First-principles data

## LiNd2BiO6 (lithium neodymium bismuth oxide) [P21/c]
DFT-r2SCAN results
ΔEf: -2.5 eV/atom

## lithium orthotitanate [P-421c]
DFT-r2SCAN results
ΔEf: -2.5 eV/atom

## Pb6Mn6O19 (lead manganese oxide) [R-3m]
r2SCAN+U results
ΔEf: -1.6 eV/atom

## Ag3F2 (silver fluoride) [C2/m]
DFT-HSE06 results
ΔEf: -0.9 eV/atom

## Li3Mn2Fe3O8 (lithium manganese iron oxide) [P2]
DFT-r2SCAN results
ΔEf: -1.9 eV/atom

## intermetallic Ti4Mn3Cu [Im-3m]
DFT-r2SCAN results
ΔEf: -0.1 eV/atom

## Be [Pnma]
DFT-r2SCAN results
ΔEf: 0.1 eV/atom

## MnLa3P3Se [R3m]
DFT-r2SCAN results
ΔEf: -1.6 eV/atom

## Ca5SbAs2 [I4/mcm]
DFT-PBE results
ΔEf: -1.1 eV/atom

## Li2CoFe3O6 [C2/m]
r2SCAN+U results
ΔEf: -1.7 eV/atom

## AgBa2ReO6 (silver barium rhenium oxide) [Fm-3m]
DFT-PBE results
ΔEf: -2.0 eV/atom

## PdSrGe2As [I4mm]
DFT-r2SCAN results
ΔEf: -0.6 eV/atom

## Cu3VO4 [I-42m]
DFT-r2SCAN results
ΔEf: -1.3 eV/atom

## Cs4Sn2S5 (cesium tin sulfide) [Cm]
DFT-r2SCAN results
ΔEf: -1.1 eV/atom

## CaIr2H4 [I41/a]
DFT-r2SCAN results
ΔEf: -0.3 eV/atom

## beta-gallium oxide hydroxide
r2SCAN+U results
ΔEf: -1.8 eV/atom
observed: GaO(OH) (Pnma): formation enthalpy = -705.1 kJ/mol, or -1.827 eV/atom (powder, from solubility measurements and heat-capacity entropy)

## Lu3Hf4Nb3O20 [P-1]
r2SCANh results
ΔEf: -3.6 eV/atom

## CuTaS3 (copper tantalum sulfide) [Cmcm]
DFT-r2SCAN results
ΔEf: -0.8 eV/atom

## CsAu2As (cesium gold arsenide) [Imma]
DFT-r2SCAN results
ΔEf: -0.4 eV/atom

## Fr3AlCl6 [R-3c]
r2SCAN+rVV10 results
ΔEf: -2.1 eV/atom

## TcCu2O4Cl3 [P21]
DFT-r2SCAN results
ΔEf: -1.0 eV/atom

## KLi4ScS4 (potassium lithium scandium sulfide) [R3m]
DFT-r2SCAN results
ΔEf: -1.6 eV/atom

## UB [Amm2]
DFT-r2SCAN results
ΔEf: -0.4 eV/atom

## Cs2NiO2 (cesium nickel oxide) [R-3m]
DFT-r2SCAN results
ΔEf: -1.3 eV/atom